Simulation summary

Q: What does DFT (PBEsol) give for Mg3HfPd4 (space group P4/mmm)?
A: The lowest zone-centre optic mode frequency (negative when imaginary) is 59.88 cm-1.

Task: estimate the DFT (PBEsol) result for FeAl6Ge2 (space group P-62m).
Answer: lowest zone-centre optic mode frequency (negative when imaginary) 95.97 cm-1

Measurements on undoped ZnO (P63mc) find a band gap of 3.28 eV (powder, 300 K, photoluminescence).
Task: estimate the GW (G0W0 from r2SCAN) result for a nickel substitutional on zinc (Ni_Zn) in zinc oxide (ZnO) (space group I4cm) (1/16 substitution).
Answer: theoretical max. energy gap near E_F 1.623 eV and theoretical HOMO-LUMO gap 1.623 eV

Task: estimate the r2SCAN+rVV10 result for Ga substituting for Sn in SnGe5SeTe5 (space group Pm) (1 in 4) (remark: doubtful: it includes the strain energy of another functional's geometry).
Answer: energy of substitution 0.1 eV

Q: What does DFT (LDA) give for P substituting for O (site 1 of 5) in CoC14N2H18O5 (space group Pm) (1 in 5)?
A: The net spin magnetization integrated over the cell is 0.000 μB and the largest single-site spin moment (m_max) is 0.025 μB.

Task: estimate the DFT (r2SCAN) result for a neutral vacancy on the antimony sublattice (V_Sb) in BaIn2Sb (space group P4mm) (32-atom supercell).
Answer: electronic DOS in a window of about ±0.4 eV centered on the Fermi energy 0.328 states/eV per atom

Task: estimate the BEEF-vdW result for RbSbO2(001) (space group C2/c) (slab thickness = 4.7 Å).
Answer: VBM depth below vacuum 4.6 eV

Q: What does DFT (LDA) give for Ba4SnS5 (space group I4/m)?
A: The harmonic average of the effective mass of holes over crystal directions is 0.495 mₑ and the median energy of optical transitions is 4.219 eV.

Task: estimate the hybrid DFT (HSE06) result for a neutral zinc-on-cadmium antisite defect (Zn_Cd) (next to 3 S and 1 Te) in Cd2Zn2S3Te (space group Pm) (vs. pure elements, 32 atoms/cell) (remark: doubtful: it includes the strain energy of another functional's geometry).
Answer: energy of formation -0.3 eV

Q: What does r2SCAN+SOC give for SrCaHgAs2(100) (space group Cmc2_1) (slab thickness = 8.7 Å) (remark: doubtful: it includes the strain energy of another functional's geometry)?
A: The surface energy γ is 0.9 J/m^2.

Q: What does PET-OMAD-S (machine-learned potential) give for Zr4IrPt3Ga2Al2 (space group Imm2)?
A: The θ_D from the mean sound velocity is 255.7 K.

Task: estimate the DFT (r2SCAN) result for LaCu3O4 (space group Pm-3n).
Answer: lattice parameter a 5.742 angstrom

Task: estimate the r2SCAN+rVV10+SOC result for HfTaS2Se2 (space group C2/m).
Answer: electronic DOS in a window of about ±0.2 eV centered on the Fermi energy 0.372 states/eV per atom

Q: What does DFT (PBEsol) give for a gallium substitutional on boron (Ga_B) in TbIr3B2 (space group P6/mmm) (1/12 substitution)?
A: The energy of substitution is 0.2 eV.

Task: estimate the DFT (r2SCAN) result for SnSiO3 (space group R-3).
Answer: lattice parameter a 4.699 angstrom and c 22.36 angstrom

Q: What does DFT (r2SCAN) give for a phosphorus substitutional on selenium (P_Se) (site 1 of 2) in LaIr4Se8 (space group R-3m) (1/16 substitution)?
A: The energy of substitution is 0.2 eV.

Q: What does DFT (PBEsol) give for a neutral vacancy on the gallium sublattice (V_Ga) (6-fold site) in Mg2Ga3AlO8 (space group C2/m) (vs. pure elements, 28 atoms/cell)?
A: The energy of formation is 9.2 eV.

Task: estimate the r2SCAN+D3(BJ) result for discandium carbide (Sc2C) (space group P-3m1).
Answer: electronic DOS in a window of about ±0.4 eV centered on the Fermi energy 0.728 states/eV per atom

Task: estimate the DFT (PBEsol) result for Cs4KRb3Hg4Te4 (space group P222).
Answer: harmonic average of the effective mass of holes over crystal directions 0.689 mₑ and energy of mixing ΔE_mix (reference states: CsRbHgTe and CsKHgTe, both in space group P4222) 2.268 meV atom⁻¹

Task: estimate the PET-OMat-S (machine-learned potential) result for Ni4AgS8 (space group F-43m).
Answer: ΔH_f -0.2 eV/atom

Q: What does mBEEF give for La4Ce2CoSn2 (space group Amm2) (remark: doubtful: it includes the strain energy of another functional's geometry)?
A: The ΔH_f is -0.4 eV/atom.

Task: estimate the rVV10 result for IrNi3Se8 (space group P-3m1).
Answer: lowest zone-centre optic mode frequency (negative when imaginary) 92.52 cm-1

Q: What does DFT (PBEsol) give for the (001) surface of vanadium monoxide (VO) (space group P4/nmm) (slab thickness = 8.9 Å)?
A: The surface energy γ is 0.4 J/m^2.

Task: estimate the hybrid DFT (HSE06) result for La4As2TeS (space group Imma).
Answer: theoretical band gap E_g 0.0 eV